Simulation summary

GeMgO3 in R32 | DFT-PBEsol | K0: 183 GPa [measured: GeMgO3 (ilmenite, R-3): bulk modulus = 195 GPa]